First-principles data

According to LDA+U, CdMgZnSSe2 (Cc) (-1.5% uniaxial strain along [010]) has a calculated lowest direct bandgap of 1.496 eV. At the r2SCAN+rVV10 level, InAl3P4 (R3m) (same cell size and shape as InAl3As4) shows a calculated lowest direct bandgap of 1.863 eV. At the PBE0 level, SnSi7 (I-42m) shows a calculated lowest direct bandgap of 1.801 eV. According to N12-SX, Sr2Pb4Sb3As (Cm) has a calculated lowest direct bandgap of 0.370 eV. According to HSE06 hybrid DFT, strontium hafnate (R-3) ((0001) biaxial strain, ε = +1%) has a calculated lowest direct bandgap of 6.114 eV. In the lab, SrHfO3 (Pnma) shows a band gap of 6.1 eV (film, spectroscopic ellipsometry). At the DSH level, InGaAlN3 (Cm) shows a calculated lowest direct bandgap of 2.868 eV. According to CAM-B3LYP, NaAlTe2 (R-3m) has a calculated lowest direct bandgap of 3.949 eV. At the HSE06 hybrid DFT level, cubic aluminum arsenide ((111) biaxial strain, ε = +0.5%) shows a calculated lowest direct bandgap of 2.779 eV. Experiment gives unstrained AlAs (zinc blende, F-43m) a smallest direct gap of 3.03 eV (300 K). At the HSE12s level, Ge3Si5 (P-4m2) ((110) biaxial strain, ε = +1.2%) shows a calculated lowest direct bandgap of 1.129 eV. According to HSE06 hybrid DFT, RbZnP (P63/mmc) has a calculated lowest direct bandgap of 1.405 eV. According to GGA-PBEsol, Li2SiTeO6 (R3) has a calculated lowest direct bandgap of 3.706 eV. At the HSE06 hybrid DFT level, Ba3BeN2O (P4/mmm) shows a calculated lowest direct bandgap of 1.495 eV, a shear modulus (VRH average) of 18.86 GPa, an isotropic Young's modulus in the Voigt–Reuss–Hill (VRH) scheme of 51.78 GPa, an elastic constant C11 of 111.4 GPa, an elastic constant C12 of 34.43 GPa and an elastic constant C13 of 45.94 GPa. At the PBE0 level, KBrCl2 (R-3m) shows a calculated lowest direct bandgap of 4.688 eV. According to PBEsol+D3(BJ), RbNa2CuS2 (I4/mmm) has a calculated lowest direct bandgap of 2.438 eV. According to LMBJ, SrMg2AsSb (P3m1) has a calculated lowest direct bandgap of 1.660 eV. According to PBE0, Sr2AsBr (R-3m) ((0001) biaxial strain, ε = +1.2%) has a calculated lowest direct bandgap of 2.716 eV.